Crystal  Symmetry  Case  expt.  Method  Result
H2Si2O3  I213  -  -  PBE  magnetic moment per atom 0.0 Bohr magnetons per atom
Cs2AgAlC6  Imm2, no. 44  -  -  r2SCAN  calculated density 2.92 g/cm^3; signed distance to the hull of all other phases (positive above) 401 meV/atom; cohesive energy per atom 5.04 eV atom⁻¹
NaBaVO4  P3  -  -  r2SCANh  computed VBM–CBM gap 5.4 eV
NiBe2B2  P4/mbm, no. 127  -  -  PBE  E_f -0.1 eV atom⁻¹
NaNiSn  Cmcm  -  -  r2SCAN  E_f -0.1 eV atom⁻¹
CaBr2  R-3m  -  -  r2SCAN+rVV10  area-normalized exfoliation energy 9.9 meV Å⁻²
NbF3  Ibam  -  NbF3 (Pm-3m): density 4.02 g/cm³  r2SCAN  calculated density 3.58 g/cm^3; cohesive energy per atom 5.22 eV atom⁻¹
KNiSnO4  C2, no. 5  -  -  r2SCAN  calculated density 4.62 g/cm^3; signed distance to the hull of all other phases (positive above) 19 meV/atom; cohesive energy per atom 4.46 eV atom⁻¹
LaBeZnH7  Cm  -  -  r2SCANh  E_f -0.3 eV atom⁻¹
ThSe2  Pnma  -  volume 25.41 Å³/atom (diffraction)  HSEsol  volume per atom 25 Å3/atom
hexagonal Gd2O3  P-3m1  -  -  PBE  magnetic moment per atom 0.0 Bohr magnetons per atom
Tl2Y2SnS5  R3m, no. 160  gap: HSE06, wavelength: 589, thickness: 500  -  an independent-particle absorption spectrum (r2SCAN+rVV10, shifted to HSE06's gap)  computed absorption onset relative to the band gap 0.71 eV; polarization-dependent absorption edge shift 0.18 eV; optical absorption coefficient α at 589 nm 2.71 per μm; theoretical maximum solar cell efficiency for a film 500 nm thick 11.4 %; RI at 589 nm 3.15; birefringence at 589 nm 0.240